DFT results

Formula	Space group	measured	Functional	Result
KLuZnTe3	Cmcm	-	r2SCAN+rVV10	crystal density 5.81 g/cc; formation energy with respect to competing phases 12 meV per atom; crystal binding energy relative to isolated atoms 3.67 eV per atom
HfFeCl6	P-31c	volume = 25.10 Å³/atom (diffraction)	HSE06+D3	volume 24.5 Å³ per atom
Cd2Si2AsP3	C2	-	DFT-r2SCAN	r2SCAN-BTE κ_l ∥ a at room temperature 9.93 W m-1 K-1; b-axis κ_l at room temperature obtained by solving the BTE with the r²SCAN functional 10.00 W m-1 K-1; c-axis κ_lat at room temperature from first-principles Boltzmann transport (r²SCAN) 10.54 W m-1 K-1; r2SCAN BTE mean free path Λ_50 at 50% thermal conductivity accumulation at room temperature 368.2 nm; isotopically pure average lattice thermal conductivity at room temperature (r2SCAN, BTE) 10.29 W m-1 K-1; r2SCAN BTE 4ph share of heat-carrying phonon scattering at room temperature 9.0 %
ZrHf3N	C2/m	-	DFT-r2SCAN	crystal density 11.34 g/cc; formation energy with respect to competing phases 6 meV per atom; crystal binding energy relative to isolated atoms 6.75 eV per atom; Fermi-level density of states 0.44 per eV per atom